DFT results

moissanite-6H (SiC), initialized in form 1 of P63mc by PET-OMAD-S (machine-learned potential) => atomic volume 10.3 Å³ per atom [experimental value: volume 10.36 Å³/atom (6-layer polytype, diffraction)]
MgZnSe2 [P3m1, #156], (0001) plane strained biaxially by +2%, remaining dimensions unchanged by PBEsol => average nearest-neighbour interatomic distance 2.503 Å, minimum first-shell distance around Zn 2.464 Å, longest Zn–neighbour distance in the first coordination sphere 2.523 Å